| formula | symmetry | observed | functional | computed electronic band gap [eV] |
|---|---|---|---|---|
| CdSnO3 | R-3c | CdSnO3 (Pnma): band gap 3.0 eV (powder) | r²SCAN | 1.49 |